DFT results

crystal  symmetry  system  method  calculated bandgap [eV]  observed
SbI3  C2/m  on the lattice of RuI3  HSE06  1.76  unstrained SbI3 (R-3): band gap = 2.2 eV
Sn<sub>4</sub>Cd<sub>2</sub>La<sub>3</sub>  C2/m  -  HSE06  0.00  -
Zn<sub>4</sub>P<sub>6</sub>N<sub>12</sub>S  I-43m  -  LDA  4.36  -
Li2MgGeS4  I-4  -  HSE06  4.15  -
GaSc<sub>4</sub>YN<sub>6</sub>  P3m1  fixed YSc<sub>4</sub>InN<sub>6</sub> cell  HSE06  1.32  -
Ir<sub>2</sub>FeW  P4/mmm  -  r2SCAN  0.00  -
NiTaB  Cmcm  under 4 GPa pressure  r²SCAN+rVV10  0.00  -
RhAuSe<sub>2</sub>  P6<sub>3</sub>/mmc  -  HSE06  0.89  -
SrAl<sub>2</sub>O<sub>4</sub> (strontium aluminate)  Ama2  -  r²SCANh  5.33  SrAl2O4 (P21): band gap = 6.5 eV
ordered YSc<sub>1.5</sub>Ga<sub>0.5</sub>N<sub>3</sub>  Pm  -  evGW@r²SCAN  1.23  -
LaYSbBi  R3m  under uniaxial strain of -1% in the [11-20] direction  HSE06  0.00  -
Al<sub>4</sub>GaN<sub>2</sub>As<sub>3</sub>  I-4m2  under 6 GPa pressure  r²SCAN-L  0.00  -
AlZn<sub>2</sub>CuTe<sub>4</sub>  Aem2  -  r2SCAN  1.36  -
TlBiF<sub>6</sub>  Fm-3m  under uniaxial strain of +1.2% in the [001] direction  HSE06  3.40  -
CuSbS<sub>2</sub> (copper antimony disulfide)  Pnma  under 3 GPa pressure  HSE06  1.73  CuSbS2 (Pnma): band gap = 1.5 eV (direct, p-type)
Ir3Co4Pt  P4mm  -  optPBE-vdW  0.00  -
BaTiSe3  P3m1  -  PBEsol  0.50  BaTiSe3 (P31c): band gap = 0.2 eV (lowest absorption edge in polarised infrared transmission)
ordered K<sub>2</sub>LiAl<sub>0.5</sub>Ga<sub>0.5</sub>P<sub>2</sub>  I222  under 2 GPa pressure  PBE0  3.30  -
C<sub>2</sub>H<sub>7</sub>N<sub>3</sub>O<sub>2</sub>  P-1  -1.2% isotropic strain within the (010) plane  HSE06+D3  5.14  -
Sn3ZnSe4  R-3m  -  HSE06  0.00  -
CO<sub>2</sub> (carbon dioxide)  P4<sub>2</sub>/mnm  -  DD-r²SCANH  11.94  -
Y<sub>2</sub>SiMoO<sub>8</sub>  I-4  -  RS-DDH  4.34  -
HfTiRh6In4  Amm2  -2% biaxial strain in the (001) plane  r2SCAN  0.00  -
G-phase Al<sub>12</sub>Mn  -  +1.5% biaxial strain parallel to (001), zero out-of-plane strain  LAK  0.00  -
Ga<sub>10</sub>NiLa<sub>2</sub>  I4/mmm  -  OFR2  0.00  -
C26H10F4S4  P21/c  at 2 GPa  RS-DDH  3.15  -
C<sub>10</sub>H<sub>9</sub>N<sub>3</sub>  P-1  -  EV93  2.73  -
TiSiC<sub>2</sub>  P6<sub>3</sub>mc  under uniaxial strain of -0.75% in the [11-20] direction  PBEsol  1.07  -
AsOF  Cc  +2% isotropic strain within the (100) plane  r²SCAN+D3(BJ)  4.68  -
MgCd4Zn2Te7  Imm2  -1% uniaxial strain along [100]  HSE06  1.81  -
WTaB  P4/mbm  -  LDA  0.00  -
GaNaAsH  P6<sub>3</sub>mc  -  HSE06  2.15  -